Within PBEsol, LuVO4 in Cmcm (remark: without LO-TO splitting) is found to have a highest optical phonon frequency at Γ of 935 1/cm. As measured, LuVO4 (I41/amd) has a highest zone-centre phonon of 899 cm⁻¹ (Raman). K2CdSiS3Te in Cm was studied in PET-MAD-S 1.6 (machine-learned potential), where its enthalpy of formation equals -1.0 eV per atom. Cs2Li4Br5Cl in I-42m (under 1.5 GPa pressure) was studied in r²SCAN0, where its calculated band gap equals 7.2 eV. In4BSb5 in Imm2 (biaxially strained by +1% in the (001) plane) was studied in r2SCAN (remark: without LO-TO splitting), where its highest optical phonon frequency at Γ equals 522 1/cm. Within PBEsol, La4Ni2Zn2BC in I4/mmm is found to have a density of states N(E) averaged over approximately EF ± 0.2 eV of 0.754 states/eV per atom. CrCuTe4 in P2/m (biaxially strained by -3% in the (100) plane) was studied in PBEsol, where its magnetic moment equals 0.4 μ_B/atom. ZrMoS4 in Pm (biaxially strained by +3% in the (001) plane) was studied in GFN1-xTB (tight binding) (remark: doubtful: it relaxed to a cell whose proportions differ from the given one's by over 8%), where its wavenumber of the lowest-lying optical phonon at the Brillouin zone centre (negative if imaginary) equals 95.49 1/cm. YVS4 in P-1 (under 3 GPa pressure) was studied in r²SCAN+D3(BJ)-ATM+SOC, where its calculated band gap equals 1.4 eV. Within r2SCAN, Ti2Ge in I4/mmm is found to have a (ρλ)_ab of 31.77 10⁻¹⁶ Ω m² and an out-of-plane (c-axis) ρλ product of 15.55 10⁻¹⁶ Ω m². TiSi2C3 in P3m1 (under 20 GPa pressure) was studied in TM, where its calculated band gap equals 1.2 eV. Within r2SCAN, Nb10FeRe in I4/mmm is found to have an atomic volume of 17 Å³/atom. CdZn3Se2Te2 in Cm (biaxially strained by +2.4% in the (001) plane) was studied in HSE06, where its atomic volume equals 28 Å³/atom. Ga3Al3Sb4As2 in P3m1 was studied in PET-OMat-S (machine-learned potential), where its atomic volume equals 28 Å³/atom. Within r2SCAN, V6PdSi in Pm-3 is found to have a crystallographic density Dx of 6.881 g/cc, a mean nearest-neighbour distance of 2.405 angstrom, a unit-cell parameter a of 4.736 angstrom and a mean bond length between the Pd site and its 12 nearest neighbours of 2.657 angstrom. Ca2CuO3 in Immm (uniaxial [001] strain of +1.5%, laterally clamped) was studied in PBEsol, where its wavenumber of the lowest-lying optical phonon at the Brillouin zone centre (negative if imaginary) equals 159.3 1/cm. Within MACE-MPA-0 (machine-learned potential), NbV4W in F-43m is found to have a longitudinal sound speed in the polycrystalline material of 6.174 km/s, a polycrystalline transverse sound velocity of 3.267 km/s and a Debye temperature from elastic constants of 442.6 K.